With HSE06, we obtain for Zn2In3VO9 in Cmcm a computed E_g (direct) of 3.64 eV, a theoretical density of 6.29 g/cc and a formation energy ΔE_cp relative to the most competing phases of 20 meV atom⁻¹.
Calculations on YTiTaO6 in P312 with r²SCANh yield a computed E_g (direct) of 4.85 eV, a computed energy gap including spin-orbit interaction of 4.78 eV, a theoretical density of 6.18 g/cc and a formation energy ΔE_cp relative to the most competing phases of 34 meV atom⁻¹.
Calculations on Sc2PdB3C3Bi in P3 with HSE06 yield a computed E_g (direct) of 0.21 eV.
With HSE06, we obtain for BiAuTe in C2/c a computed E_g (direct) of 0.63 eV.
With HSE06, we obtain for ScTaO4 in Cmmm a computed E_g (direct) of 4.20 eV.
Calculations on InS9 in R-3 with HSE06 yield a computed E_g (direct) of 1.57 eV, a theoretical density of 2.69 g/cc and a formation energy ΔE_cp relative to the most competing phases of 193 meV atom⁻¹.
Experiment gives GaSe (P63mc) a band gap of 3.5 eV (film, 1 layer, 77 K, scanning tunnelling spectroscopy). Experiment gives GaSe (hexagonal) a density of 5.03 g/cm³ (300 K). Calculations on delta-GaSe with HSE06+D3 yield a computed E_g (direct) of 1.78 eV, a computed energy gap including spin-orbit interaction of 1.68 eV, a theoretical density of 5.22 g/cc and a formation energy ΔE_cp relative to the most competing phases of -84 meV atom⁻¹.
With HSE06, we obtain for HgZn2Be7Te10 in P-4m2 a computed E_g (direct) of 2.27 eV.
Calculations on MgGaAlO4 in P4_122 with HSE06 yield a computed E_g (direct) of 5.87 eV and a computed energy gap including spin-orbit interaction of 5.87 eV.
Calculations on SrAc2O4 in I-42d with HSE06 yield a computed E_g (direct) of 5.41 eV and a computed energy gap including spin-orbit interaction of 5.28 eV.
With HSE06, we obtain for K2US4 in I4/mmm a computed E_g (direct) of 1.32 eV and a computed energy gap including spin-orbit interaction of 0.92 eV.
Calculations on Ba3InN3 in P6_3/m with HSE06 yield a computed E_g (direct) of 1.17 eV and a computed energy gap including spin-orbit interaction of 1.05 eV.
Calculations on ordered Sn0.125Ge0.5Si0.375 in I-42m with HSE06 yield a computed E_g (direct) of 1.08 eV, a theoretical density of 4.46 g/cc and a formation energy ΔE_cp relative to the most competing phases of 46 meV atom⁻¹.
With HSE06, we obtain for Ca3Mg6Ge2Si3 in P6_3/m a computed E_g (direct) of 0.74 eV.
Calculations on PF3 in Cmc2_1 with HSE06 yield a computed E_g (direct) of 6.91 eV.
Calculations on CuCo2P2N5 in Cmc2_1 with HSE06 yield a computed E_g (direct) of 3.34 eV.
Calculations on BS in R-3m with HSE06 yield a computed E_g (direct) of 3.99 eV.
Calculations on Pd2Al2O7 in C2/m with HSE06 yield a computed E_g (direct) of 3.27 eV.
Calculations on In6WO12 in R-3 with HSE06 yield a computed E_g (direct) of 3.72 eV.
Calculations on MgCd2V2O8 in P2_1/c with HSE06 yield a computed E_g (direct) of 4.41 eV.
With HSEsol, we obtain for Li2MgSnGeTe4 in R3m a computed E_g (direct) of 1.05 eV, a computed energy gap including spin-orbit interaction of 0.92 eV, a theoretical density of 5.31 g/cc and a formation energy ΔE_cp relative to the most competing phases of 54 meV atom⁻¹.
Calculations on ReOsGaAl2Si in C2 with HSEsol yield a computed E_g (direct) of 1.66 eV, a computed energy gap including spin-orbit interaction of 1.22 eV, a theoretical density of 10.93 g/cc and a formation energy ΔE_cp relative to the most competing phases of 68 meV atom⁻¹.
Calculations on CsInO2 in Pbca with HSE06 yield a computed E_g (direct) of 3.45 eV.
Calculations on CdSi7As2 in I-4m2 with HSE06 yield a computed E_g (direct) of 0.40 eV.
Calculations on Li2HfTaIrPtGa2 in R3m with HSE06 yield a computed E_g (direct) of 2.10 eV, a computed energy gap including spin-orbit interaction of 1.77 eV, a theoretical density of 12.62 g/cc and a formation energy ΔE_cp relative to the most competing phases of 13 meV atom⁻¹.
With HSE06, we obtain for KFeS2 in Pbca a computed E_g (direct) of 2.59 eV.
With HSE06, we obtain for Cu(NH2)2 in C2/m a computed E_g (direct) of 2.98 eV.
Calculations on MgPo in F-43m with HSE06 yield a computed E_g (direct) of 1.88 eV.
Calculations on Ga2GeAs2 in R3m with HSE06 yield a computed E_g (direct) of 1.15 eV.
Calculations on ZnTe2 in Pa-3 with HSE06 yield a computed E_g (direct) of 0.94 eV.
With HSE06, we obtain for Zn3Se2S in Cc a computed E_g (direct) of 2.68 eV.
With HSE06, we obtain for TlLaO3 in P63cm a computed E_g (direct) of 2.48 eV.